We ran hybrid DFT (HSE06) on ThOS (P4/nmm) and found that its volume per atom is 17.6 Å³ per atom. Experiment gives ThOS (P4/nmm) a volume of 17.62 Å³/atom (100 K, diffraction). When Ag₂ZrBr₆ (silver zirconium bromide) (#148) is calculated with r²SCAN+rVV10, the volume per atom is 28.3 Å³ per atom. We ran DFT (r2SCAN) on Sr2IrPb6 (Fm-3m) and found that its volume per atom is 30.5 Å³ per atom. When YBrF2 (R-3m) is calculated with r²SCAN+rVV10, the volume per atom is 17.4 Å³ per atom. We ran r²SCAN+rVV10 on Cl2 H1 K1 (#58) and found that its volume per atom is 27.2 Å³ per atom. When BiSbCl4 (P21) is calculated with r²SCAN+rVV10, the volume per atom is 29.2 Å³ per atom. We ran DFT (r2SCAN) on NaLi₃F₄ (sodium lithium fluoride) (#166) and found that its volume per atom is 8.9 Å³ per atom. When Fe₂NiRh intermetallic (#139) is calculated with DFT (r2SCAN), the volume per atom is 12.5 Å³ per atom. When TlAsF4 (P21/m) is calculated with DFT (r2SCAN), the volume per atom is 17.9 Å³ per atom. We ran DFT (r2SCAN) on Sr-åkermanite (Sr2MgSi2O7) (P-421m) and found that its volume per atom is 13.8 Å³ per atom. Experiment gives it a volume of 13.81 Å³/atom (293 K, diffraction). When iron(II) fluoride (#61) is calculated with r²SCAN+U, the volume per atom is 11.1 Å³ per atom. As measured, FeF2 (P42/mnm) has a volume of 12.16 Å³/atom (diffraction). When As1 Ge1 La1 O6 (#149) is calculated with DFT-PBEsol, the volume per atom is 12.3 Å³ per atom. We ran DFT (r2SCAN) on Li₂BeCl₄ (lithium beryllium chloride) (#82) and found that its volume per atom is 20.7 Å³ per atom. When NbS2I2 (C2/m) is calculated with r²SCAN+D4, the volume per atom is 29.5 Å³ per atom. When Be1 Mg1 N3 Sb1 (#4) is calculated with r²SCAN+rVV10, the volume per atom is 11.4 Å³ per atom. We ran HSE06+D3 on Ga1 H2 N1 Te4 (#1) and found that its volume per atom is 22.2 Å³ per atom. We ran r²SCAN+rVV10 on Ni₂HfTe₂ (nickel hafnium telluride) (#164) and found that its volume per atom is 21.5 Å³ per atom. We ran DFT (r2SCAN) on TiW intermetallic (#227) and found that its volume per atom is 16.1 Å³ per atom. When CaRh₆Sb₄ (calcium rhodium antimonide) (#187) is calculated with DFT (r2SCAN), the volume per atom is 18.1 Å³ per atom. When CsNb3O8 (Cmcm) is calculated with r²SCAN+rVV10, the volume per atom is 16.2 Å³ per atom. We ran r²SCAN+rVV10 on H1 Na2 Sb1 Sr1 (#127) and found that its volume per atom is 23.9 Å³ per atom. We ran DFT (r2SCAN) on Sc₆Rh₃₀Ge₁₉ (scandium rhodium germanide) (#174) (non-spin-polarized) and found that its volume per atom is 15.3 Å³ per atom. We ran DFT (r2SCAN) on YFe₂B₂ (yttrium iron boride) (#139) and found that its volume per atom is 11.9 Å³ per atom. We ran DFT (r2SCAN) on CaBi₂O₄ (calcium bismuth oxide) (#139) and found that its volume per atom is 17.2 Å³ per atom.